First-principles data

Task: estimate the LDA result for a phosphorus substitutional on selenium (P_{Se}) (site 4 of 4) in Hf₂ZrSe₄Te₂ [#156] (1/16 substitution).
Answer: density of states within about 0.4 eV of the Fermi level 0.224 states/eV per atom

Task: estimate the MACE-MPA-0 (machine-learned potential) result for the (110) PtNiSi₂ surface [#99] (9.2 Å thick film).
Answer: surface energy 0.91 J/m²

Task: estimate the PBE0@PBE result for the (001) surface of LaSbO4 [Pbcn] (7.7 Å film).
Answer: electron affinity 3.32 eV

Task: estimate the PBE result for a neutral oxygen-site vacancy (V_{O}) (site 4 of 5) in Cd₂SiMoO₇ [#8] (calculated in a cell of 33 atoms).
Answer: calculated widest gap near the Fermi level 1.301 eV and calculated gap between filled and empty levels 0.768 eV

Task: estimate the HSE06 result for a gallium substitutional on silicon (Ga_{Si}) (site 6 of 7) in ordered Ge₀.₁₂₅Si₀.₈₇₅C [#156] (x_Ga = 4.76%) (remark: doubtful).
Answer: net spin moment of the cell 0.000 μB and largest spin moment on one atom 0.000 μB

Task: estimate the r2SCAN result for the (110) surface of zinc-blende InP [F-43m] (6.3 Å film) (remark: doubtful: it includes the strain energy of another functional's geometry).
Answer: surface energy 0.77 J/m²
Experimentally, it has a surface energy of 0.86 J/m² (single crystal, (110) face, indentation bend fracture).

Q: What does PBEsol give for a silicon substitutional on nitrogen (Si_{N}) (site 4 of 4) in AlBN₂ [#160] (1/16 substitution) (remark: doubtful)?
A: The net spin moment of the cell is 0.112 μB and the largest spin moment on one atom is 0.030 μB.

Task: estimate the LDA result for the (010) YScInN₃ surface [#44] (7.0 Å thick film) (remark: doubtful: it includes the strain energy of another functional's geometry).
Answer: surface energy 1.22 J/m²

Task: estimate the HSE06@PBE result for the (010) surface of GeSiN2O [Cc] (11.4 Å film).
Answer: calculated band gap 3.72 eV

Task: estimate the SevenNet-0 (machine-learned potential) result for the (001) CoPtNi₂Si₄ surface [#11] (7.7 Å thick film).
Answer: surface energy 1.03 J/m²

Q: What does PBE give for the (110) zircon-type calcium chromate surface (10.4 Å thick film) (remark: doubtful)?
A: The electron affinity is 5.26 eV.

Q: What does HSEsol give for Li₂TaNbO₆ [#146]?
A: The calculated band gap is 5.01 eV.

Task: estimate the PET-OMat-S (machine-learned potential) result for a selenium substitutional on arsenic (Se_{As}) in InGaPAs [#24] (1/8 substitution).
Answer: substitution energy -0.30 eV

Task: estimate the PET-OMat-S (machine-learned potential) result for AuCuSn₂ [#156].
Answer: bulk modulus 72 GPa

Q: What does LDA give for the (11-20) surface of AlGa2As3 [P3m1] (4.0 Å film) (remark: doubtful: it includes the strain energy of another functional's geometry)?
A: The surface energy is 0.69 J/m².

Task: estimate the PBEsol result for a neutral cadmium interstitial (Cdᵢ) in Cd₃S₂Se [#156] (calculated in a cell of 36 atoms).
Answer: calculated widest gap near the Fermi level 0.315 eV

Q: What does LDA give for Ga substituting for Ge in Ge2SiN4 [I-42d] (1 in 8)?
A: The net spin moment of the cell is 1 μB and the largest spin moment on one atom is 0.047 μB.

Q: What does PBEsol give for the (11-20) NaInSe₂ surface [#166] (4.0 Å thick film)?
A: The mean distance to the nearest neighbour is 2.668 Å, the distance between the film's outermost nuclei is 2.493 Å and the shortest distance between two atoms is 2.596 Å.

Q: What does PBEsol give for a neutral nitrogen-site vacancy (V_{N}) (next to 2 Al and 4 Ga) in ordered Ga₀.₅Al₀.₅N [#123] (biaxially strained by +0.8% in the (001) plane, cell of 32 atoms)?
A: The mean outward shift of the defect site's first shell of neighbours is 0.011 Å and the largest shift of a host atom is 0.102 Å.

Q: What does PBE give for K2HCl [R-3m]?
A: The bulk modulus is 15 GPa.

Task: estimate the r2SCAN result for the (10-10) face of Pt₂Si (diplatinum silicide) [#189] (11.2 Å thick film) (remark: doubtful: the cells may differ in a second way, such as a distortion that only some of them made, so their differences needn't come from the stated change).
Answer: surface energy 1.55 J/m²

Q: What does HSE06 give for the (10-10) wurtzite magnesium oxide surface [#186] (14.3 Å thick film)?
A: The calculated smallest direct gap is 4.522 eV.
Experimentally, bulk MgO (Fm-3m) has a band gap of 7.8 eV.

Q: What does PBE give for the (110) surface of CuSn4 [Ccce] (11.3 Å film)?
A: The work function is 4.13 eV.

Task: estimate the PBEsol result for a neutral Li vacancy in LiAuO [Cmme] (24-atom cell) (remark: doubtful).
Answer: net spin moment of the cell 0.256 μB and largest spin moment on one atom 0.043 μB